Calculated properties

| Formula | Symmetry | Case | Method | Remark | Result | experiment |
|---|---|---|---|---|---|---|
| YGa$_{2}$ | No. 191 | - | r²SCAN+rVV10 | - | E$_{form}$ -0.8 eV atom⁻¹ | formation enthalpy = -204.3 kJ/mol, or -0.7058 eV/atom (powder, high-temperature direct synthesis calorimetry) |
| Y$_{15}$Ag$_{16}$GaSe$_{32}$ | No. 1 | (01$\bar{1}$) surface | r²SCAN | perhaps lowered by a distortion | surface energy per unit area 0.6 J m-2 | - |
| Cu12(NO4)(PO4)3 | P3m1 | - | r²SCANh | - | cell volume per atom 11 Å³/atom | - |
| SrSn$_{3}$Sb$_{4}$ | No. 62 | (001) surface | r²SCAN | on the Sn side of (001), with the saddle 0.67 eV below the gas | E$_{a}$(H$_{2}$O(g) dissociative adsorption, r2SCAN) 0.00 eV | - |
| C$_{4}$N$_{6}$ | No. 64 | - | DD-r²SCANH | - | calculated band gap 5.0 eV | - |
| Zr$_{2}$TcAl | No. 225 | - | r²SCAN | - | crystal density 6.87 g/cm³; energy relative to competing phases 92 meV per atom; crystal binding energy relative to isolated atoms 5.73 eV atom⁻¹; density of states at the Fermi energy 0.49 per eV per atom | - |
| stannite Cu$_{2}$ZnSnSe$_{4}$ | - | - | r²SCAN+rVV10 | - | cell volume per atom 23 Å³/atom | volume = 22.93 Å³/atom (diffraction) |
| Cu$_{3}$SiO$_{4}$ | No. 66 | - | r²SCAN+U+rVV10 | - | cell volume per atom 12 Å³/atom | - |
| ReTeSe | P-1 | (001) surface | r²SCAN | - | surface energy per unit area 0.0 J m-2 | - |
| Zn3Se2S | Cc | - | an optimally tuned hybrid (PBE-based) | - | tuned SR EXX fraction 35.1 %; spread Ω of the Wannier function used in the optimal tuning 2.91 Å² | - |
| Ca$_{4}$PtGa$_{3}$ | No. 38 | neutral missing calcium atom, Ca-rich limit | r²SCAN | - | E$_{form}$ 2.0 eV | - |
| LaGe | Pnma | - | r²SCAN | the magnetic order is undecided | net magnetic moment μ 0.2 μB/atom | - |